DFT results

At the DFT-PBE level, CdZnSeS [R3m] shows a calculated bandgap energy of 0.68 eV. When Cd0.5Zn0.5S0.5Se0.5 (wurtzite, P63mc) is measured, the band gap is 2.45 eV (film, 300 K, optical transmission).
At the MACE-MPA-0 (machine-learned potential) level, the (100) surface of CoNiSi4 [C2/m] (12.3 Å film) shows a γ$_{surf}$ of 1.34 J/m^2.